Simulation summary

1. orthophosphoric acid (space group Cm): r2SCAN+D3(BJ) volume 8.7 Å³/atom; vs experimental value: H3PO4 (P212121): volume = 8.20 Å³/atom (295 K, diffraction)
2. InTlF₆ (indium thallium fluoride) (space group R-3): GGA-PBEsol elastic constant C33 53.06 GPa, elastic constant C44 31.38 GPa, Poisson's ratio (Hill average) 0.138, longitudinal speed of sound in a polycrystal 2.571 km/s, transverse speed of sound in a polycrystal 1.667 km/s, elastic Debye temperature 217.8 K
3. V-Fe compound V₃Fe₂ (space group C2/m): HSE calculated band gap 0.00 eV
4. Ga₂InTeSe₂ (space group P3m1), under 2 GPa pressure: HSE06+D3 volume 26.5 Å³/atom
5. Co3Ni2AgIn2 (space group R3m): HSE density of states within about 0.2 eV of the Fermi level 0.277 states/eV per atom, spin polarisation near the Fermi level -16.77 %, largest spin moment on one atom 1.994 μB
6. FePt6Zn (space group P4/mmm): r²SCAN density of states within about 0.2 eV of the Fermi level 0.731 states/eV per atom, spin polarisation near the Fermi level 12.75 %, largest spin moment on one atom 3.511 μB
7. silver nickel oxide (space group C2/c): AM05 density of states within about 0.2 eV of the Fermi level 0.431 states/eV per atom, spin polarisation near the Fermi level 30.08 %, largest spin moment on one atom 0.557 μB; vs experimental value: AgNiO2 (2H delafossite, charge-ordered tripled cell, P6322): ordered moment = 1.552 μB (for Ni, 4 K, neutron powder diffraction)
8. NbTiMoS₆ (niobium titanium molybdenum sulfide) (space group P3m1), (0001) plane strained biaxially by +1%: rVV10 volume 19.6 Å³/atom
9. ZnTe (space group F-43m): HISS volume 28.5 Å³/atom; vs experimental value: volume = 28.22 Å³/atom (diffraction)
10. rhombohedral barium bismuth oxide: TPSS (remark: doubtful: the cell's symmetry or starting geometry may have kept it from a lower structure) calculated smallest direct gap 1.347 eV
11. cubic Laves phase Pt₂Ca: r²SCAN lowest optical phonon at the zone centre (negative if imaginary) 71.29 cm⁻¹
12. Y2Mn3CoSi4 (space group P-4m2): SevenNet-l3i5 (machine-learned potential) (remark: without LO-TO splitting) highest zone-center phonon frequency 376 cm-1
13. LaZrAgN (lanthanum zirconium silver nitride) (space group Cmcm), (100) plane strained biaxially by -2%: vdW-DF-C09 density of states within about 0.2 eV of the Fermi level 0.667 states/eV per atom
14. TaAl3 (space group Fm-3m): RPA@r2SCAN formation energy 0.24 eV/atom; vs experimental value: TaAl3 (I4/mmm): formation enthalpy = -26.1 kcal/mol (298 K)
15. C₂₀H₈S₂ (space group P2₁/c), under 3 GPa pressure: SCC-DFTB+LJ (tight binding) calculated band gap 2.01 eV
16. Na2SnCl4 (space group Cmmm): r²SCAN volume 26.5 Å³/atom
17. Hf2PtNi3Al2 (space group P3m1): MACE-MPA-0 (machine-learned potential) elastic constant C44 64.81 GPa, Poisson's ratio (Hill average) 0.317, longitudinal speed of sound in a polycrystal 4.997 km/s, transverse speed of sound in a polycrystal 2.588 km/s, elastic Debye temperature 348.4 K
18. Ti-Ru-Au compound Ti₄RuAu (space group P4/mmm): HSE density of states within about 0.2 eV of the Fermi level 0.378 states/eV per atom
19. Ga₂In₄Sb₃As₃ (space group P-4m2): r2SCANh calculated band gap 0.38 eV
20. CrMn₂GeS₆ (space group R3), +3% uniaxial strain parallel to [0001]: MACE-MPA-0 (machine-learned potential) volume 18.3 Å³/atom
21. Ti₃Nb₃Ge₄ (titanium niobium germanide) (space group Amm2), (001) plane strained biaxially by -2%: BEEF-vdW density of states within about 0.2 eV of the Fermi level 0.412 states/eV per atom, energy relative to the unstrained cell 12.52 meV/atom, mean in-plane stress, positive in tension -6.152 GPa
22. K₄ThS₄ (potassium thorium sulfide) (space group C2/m): HSE mean distance from the S site to its first shell of neighbours 3.018 Å
23. Fe-Ga-Sn compound Fe₃GaSn₂ (space group P6/mmm): GGA-PBEsol (remark: not the ground state) lowest optical phonon at the zone centre (negative if imaginary) 104.0 cm⁻¹
24. Cd₂Cu₄SiGeS₈ (space group Amm2): SevenNet-l3i5 (machine-learned potential) shear modulus (Hill average) 23.85 GPa, Young's modulus (Hill average) 63.95 GPa, Poisson's ratio (Hill average) 0.341, longitudinal speed of sound in a polycrystal 4.761 km/s, transverse speed of sound in a polycrystal 2.339 km/s, elastic Debye temperature 288.5 K